Computed values

PBE+U gives Al2Mo3O12 [P21/c] a static permittivity of 7.0. PBE+D3 predicts that scheelite LiGdF4 (remark: of the electrons alone, at long wavelengths) has a refractive index of 1.56 and a birefringence of 0.0463. PET-OMat (a learned potential that was trained on PBE), at its own relaxed structure and not DFT's predicts that intermetallic PrPt [Pnma] has an energy of formation of -1.09 eV per atom. As measured, PrPt (Cmcm) has a formation enthalpy of -206.9 kJ/mol (298 K, high temperature calorimetry). revPBE+D3 gives rutile NiF2 [P42/mnm] (remark: D3 may have made this false; in its own antiferromagnetic order) a net moment of 0.00 μB per atom. r2SCANh predicts that Mo2BC [Cmcm] has a Debye temperature of 742 K. Experiment gives Mo2BC (Cmcm) a Debye temperature of 529 K (orthorhombic, calorimetric, counted per Mo atom only). PBE0 gives potassium sodium tin selenide (K3NaSn3Se8) [P4/nbm] (on the r2SCAN+rVV10 structure) a calculated least direct gap of 3.07 eV. r2SCAN0 gives chromium carbide (Cr7C3) [Pnma] a calculated least direct gap of 1.19 eV. B3LYP predicts that SiS2-type BeCl2 (remark: it relaxed far from the starting structure) has a volume of 65.2 Å³ per atom. When it is measured, the volume is 22.58 Å³/atom (diffraction). revTPSS predicts that Cs2AgBiBr6 double perovskite has an elastic constant C33 of 37.6 GPa, an elastic constant C44 of 7.0 GPa and an elastic constant C66 of 7.0 GPa. Experimentally, it has a C44 of 8.56 GPa (single crystal, inelastic X-ray scattering). r²SCAN predicts that rock-salt SrSe [Fm-3m] (on the r2SCAN+rVV10 structure) (remark: of the electrons alone, at long wavelengths) has a refractive index of 2.17 and a birefringence of 0.000. Experimentally, it has a refractive index of 2.22 (at 589 nm). HSEsol gives ZnSb2O6 [P42/mnm] an energy of formation of -1.54 eV per atom. optB86b-vdW predicts that chalcopyrite-type ZnSiP2 has an elastic constant C33 of 136 GPa, an elastic constant C44 of 70.7 GPa and an elastic constant C66 of 68.8 GPa. HSE predicts that chalcopyrite CdSnAs2 has an energy of formation of -0.19 eV per atom. As measured, it has a formation enthalpy of -60.7 kJ/mol, or -0.157 eV/atom. optB86b-vdW gives AlTi4N3 MAX phase an isotropic shear modulus of 156 GPa, an isotropic Young's modulus of 374 GPa, an isotropic Poisson's ratio of 0.197, an elastic constant C11 of 419 GPa, an elastic constant C12 of 106 GPa and an elastic constant C13 of 108 GPa. In experiments on it, the shear modulus is 127 GPa (polycrystal, 295 K, ultrasonic pulse-echo), the Young's modulus is 310 GPa (polycrystal, under 1 vol% TiN) and the Poisson's ratio is 0.22 (polycrystal, 295 K, ultrasonic pulse-echo). r2SCAN+U predicts that barium manganese fluoride (BaMnF4) [Cmc21] has an isotropic shear modulus of 23.6 GPa, an isotropic Young's modulus of 62.4 GPa, an isotropic Poisson's ratio of 0.320, an elastic constant C11 of 143 GPa, an elastic constant C12 of 39.6 GPa and an elastic constant C13 of 59.1 GPa. PBE0 predicts that cubic SrF2 [Fm-3m] has an isotropic shear modulus of 34.7 GPa, an isotropic Young's modulus of 89.4 GPa, an isotropic Poisson's ratio of 0.287, an elastic constant C11 of 124 GPa, an elastic constant C12 of 43.0 GPa and an elastic constant C13 of 43.0 GPa. Experiment gives it a shear modulus of 35 GPa (cubic, 293 K, polycrystal average from single-crystal data), a Young's modulus of 88 GPa (298 K), a Poisson's ratio of 0.29, a C11 of 121.6 GPa (300 K, ultrasonic pulse-echo) and a C12 of 42.98 GPa (300 K, ultrasonic pulse-echo). B3LYP predicts that Li2GeO3 [Cmc21] (remark: the highest of several in any direction) has a LO phonon at Γ of 889 cm⁻¹. r2SCAN-L predicts that Tl3AsSe3 [R3m] has an energy of formation of -0.40 eV per atom. r²SCAN predicts that Ca3Ga3TaSi2O14 [P321] has an elastic constant C66 of 41.0 GPa. When it is measured, the C66 is 40.6 GPa (impedance and pulse-echo). rev-vdW-DF2 gives intermetallic ZrIrSn [P-62c] a lattice constant a of 7.359 Å and a lattice constant c of 7.349 Å. Experimentally, it has a = 7.321, c = 7.322 Å (single crystal, single-crystal X-ray diffraction). HSE06+D3 predicts that intermetallic LaPdBi [F-43m] has a bulk modulus of 89 GPa. HSE predicts that β-UO3 [P21] has a calculated least direct gap of 3.36 eV. When UO3 (P21) is measured, the band gap is 2.17 eV (experimental value quoted from Idriss). MS2 gives paraelectric CsH2PO4 a lattice constant a of 4.973 Å, a lattice constant b of 6.309 Å, a lattice constant c of 7.973 Å and a cell angle β of 109.04 degrees. Experiment gives it a = 7.899, b = 6.325, c = 4.89 Å (200 K, experimental value quoted from Frazer et al., on the paper's own axes). B3LYP predicts that CaSnO3 [Pnma] has an elastic constant C33 of 261 GPa, an elastic constant C44 of 78.6 GPa and an elastic constant C66 of 95.3 GPa. optB88-vdW gives topaz-OH (Al2SiO4(OH)2) [Pnma] an energy of formation of -2.60 eV per atom. r2SCAN+D3 gives cubic LuH2 a lattice constant a of 4.968 Å. Experimentally, LuH2 (Fm-3m) has a = 5.033 Å (cubic fluorite-type, powder). revPBE predicts that pyrite-type NiS2 [Pa-3] (remark: in its own antiferromagnetic order) has a net moment of 0.00 μB per atom. r²SCAN gives half-Heusler YPtSb a calculated least direct gap of 0.46 eV. In the lab, it shows a band gap of 0.16 eV (high-temperature resistivity). HSE06+D3 gives rock-salt RbI [Fm-3m] a static permittivity of 4.6. Measurements on RbI (Fm-3m) find a static permittivity of 4.94. GGA-PBEsol gives cesium mercury sulfide (Cs2Hg6S7) [P42nm] an energy of formation of -0.46 eV per atom. revPBE+D3 gives tetragonal MgF2 (remark: the highest polar mode's) a TO phonon at Γ of 436 cm⁻¹. vdW-DF3-opt2 gives Cd3As2 [I41/acd] a volume of 26.0 Å³ per atom. Measurements on it find a volume of 25.36 Å³/atom (100 K, diffraction).